CaCoCH in P4$_{2}$/mmc, No. 131 by DFT (r2SCAN) => maximum on-site magnetic moment 0.82 μ_B, μ$_{0M}$ 0.00 T, magnitude of the spin polarization at the Fermi level 0.00 %, FM stabilisation energy against the most favourable competing order -23 meV per magnetic atom
Rb$_{2}$GeF$_{6}$ in P4$_{2}$/mnm, No. 136 by DFT (r2SCAN) => volume 22.8 Å³ per atom [observed: Rb2GeF6 (P63mc): volume 16.35 Å³/atom (diffraction)]
Ni$_{2}$InGaO$_{5}$ in C2/m, No. 12 by r2SCAN+U => volume 10.9 Å³ per atom
Ba$_{2}$ZnZrS$_{5}$ in Cmcm, No. 63 by DFT (r2SCAN) => volume 25.2 Å³ per atom
La$_{2}$Th$_{3}$ in R$\bar{3}$m, No. 166 by r2SCAN+rVV10 => volume 32.9 Å³ per atom
MgSi(BO$_{3}$)$_{2}$ in R$\bar{3}$, No. 148 by DFT (r2SCAN) => density ρ 3.45 g/cm^3, ΔE vs. competing phases 61 meV/atom, cohesive energy of the solid 6.36 eV/atom
Ni$_{6}$PtGa in P4/mmm, No. 123, (111)-oriented surface by DFT-PBEsol => E$_{surf}$ 2.15 J/m^2
CuFe$_{2}$GeC$_{2}$O$_{4}$F$_{12}$ in C2/m, No. 12 by r2SCAN+rVV10 => E$_{f}$ -2.16 eV/atom